Simulation summary

Compound & Space group & Method & Result & experiment \\
\hline
PtRuO$_4$ & P2$_1$/c & r²SCAN & m$_e$*[010] 0.74 m_0; electron m* at 12° relative to [10$\bar{1}$] 0.75 m_0; electron m* at 12° relative to [101] 0.88 m_0 & - \\
Nb$_2$RhIrSn$_2$ & Pm & r²SCAN & distance to the convex hull 0.0 meV atom⁻¹; cohesive energy per atom 5.94 eV per atom; theoretical density 10.09 g/cm³; SOC-corrected formation energy -0.614 eV per atom & - \\
FrNiVF$_6$ & Imma & r2SCAN+U & mean Ni spin moment together with the spin it induces in its surroundings 2 μB; mean V spin moment together with the spin it induces in its surroundings 2 μB & - \\
Ba$_2$Cu$_2$FeF$_{11}$ & P3$_2$ & r2SCAN+U & calculated minimum direct energy gap 1.78 eV & - \\
MgPbAt$_4$ & C2/m & r2SCAN + SOC & spin splitting ΔE$_{VB}$ 0.00 meV; k-linear spin-splitting coefficient of the valence band 0.00 eV Å; magnitude of the conduction-band spin splitting 0.00 meV; CB spin-splitting coefficient α 0.00 eV Å & - \\
VPtGe & P2$_1$/m & r²SCAN & ρλ figure of merit along the worst transport axis 38.5 ×10⁻¹⁶ Ω m² & - \\
Ag$_6$MnF$_{12}$ & R$\bar{3}$ & r2SCAN+U & G-modulus 9.8 GPa; elastic modulus 27.9 GPa; Poisson ratio 0.43; theoretical density 5.59 g/cm³; inverse volume compressibility 63.1 GPa; universal anisotropy index A^U 0.39 & - \\
CeCuSn & P6$_3$mc & r²SCAN & magnetization M 0.00 Bohr magnetons per atom & saturation moment per atom 0.3333 μB (in a saturating field, 5 K, VSM magnetisation at 80 kOe) \\
Cu$_2$Fe$_3$Nb(PO$_4$)$_6$ & P1 & r2SCAN+U & calculated band gap 0.71 eV & - \\
RuRhPt & Pmmn & r²SCAN & EFG V$_{zz}$ (Ru) 1.58 ×10²¹ V/m²; quadrupole asymmetry parameter for ruthenium 0.69; modulus of the ruthenium nuclear quadrupole coupling e²Qq/h 17.6 MHz; highest ν$_{NQR}$(Ru) 4.90 MHz; EFG V$_{zz}$ (Rh) -0.55 ×10²¹ V/m²; quadrupole asymmetry parameter for rhodium 0.47 & - \\
CrFeCoSi & F$\bar{4}$3m & r²SCAN & imaginary part of the interband dielectric function at 3 eV 38; imaginary part of the interband dielectric function at 5 eV 9.0 & - \\
TaWSi$_4$ & C2/m & r²SCAN & g(E$_F$) 0.23 per eV per atom & - \\
Ca$_3$CuNi$_2$(PO$_4$)$_4$ & C2/c & r2SCAN+U & ΔE$_f$ -2.59 eV per atom & - \\
Hf$_4$Al$_3$C$_6$ & P6$_3$/mmc & r²SCAN & volume 12.0 Å3/atom & - \\
TiMoB$_4$ & Immm & r²SCAN & plasma frequency ω$_p$ 6.29 eV; root-mean-square Fermi velocity 6.59 ×10⁵ m/s; product of electrical resistivity ρ and carrier mean free path λ 8.46 ×10⁻¹⁶ Ω m²; lowest free-carrier plasma energy 5.57 eV; maximum plasma frequency 6.71 eV; resistivity–mean free path product along the best axis 7.24 ×10⁻¹⁶ Ω m² & - \\
PbMgIn$_2$I$_6$ & R3 & r2SCAN+rVV10 & volume 40.8 Å3/atom & - \\
Ba2Pd6P3 & P-62m & r²SCAN & ρλ figure of merit along the worst transport axis 47.3 ×10⁻¹⁶ Ω m² & - \\
Sc$_2$Rh$_6$P & Fm$\bar{3}$m & r²SCAN & unscreened Drude plasma frequency ħω_p 4.30 eV; ħω of the lowest plasmon 10.48 eV; α$_s$ (opaque sample) 42 %; visible light transmittance of a 10 nm film 17 %; mean imaginary part of the interband dielectric function from 800 to 2500 nm 25 & - \\
NaIn$_2$PuBr$_6$ & R3 & r2SCAN+rVV10 & ΔE$_f$ -1.39 eV per atom & - \\
La$_2$Ni$_3$Sn$_5$ & Ibam & r²SCAN & ρλ figure of merit along the worst transport axis 41.3 ×10⁻¹⁶ Ω m² & - \\
AgGa$_8$Al$_6$ & P$\bar{3}$ & r²SCAN & plasma frequency ω$_p$ 6.55 eV; root-mean-square Fermi velocity 9.77 ×10⁵ m/s; product of electrical resistivity ρ and carrier mean free path λ 11.9 ×10⁻¹⁶ Ω m²; lowest free-carrier plasma energy 5.82 eV; maximum plasma frequency 7.81 eV; resistivity–mean free path product along the best axis 8.70 ×10⁻¹⁶ Ω m² & - \\
aragonite (calcium carbonate) & - & r²SCAN & C$_{11}$ 110 GPa; C$_{12}$ 31.6 GPa; C$_{13}$ 51.1 GPa; C$_{22}$ 189 GPa; C$_{23}$ 65.1 GPa; C$_{33}$ 120 GPa & - \\
CuZnP$_4$O$_{12}$ & C2/c & r2SCAN shifted to the HSE06 gap & direct absorption onset at α = 1 μm⁻¹ 5.02 eV; calculated onset–gap separation (E$_{onset}$ − E$_{gap}$) 0.65 eV; direct absorption onset at α = 10 μm⁻¹ 5.07 eV; direct contribution to the absorption coefficient at 589 nm 0.00 per μm; ideal solar cell efficiency η (thickness L = 0.5 μm, direct absorption) 0.0 % & - \\
K$_3$Na$_3$SnBr$_8$ & R$\bar{3}$m & r2SCAN+rVV10 & energy spacing of the two uppermost valence bands 1.40 eV & - \\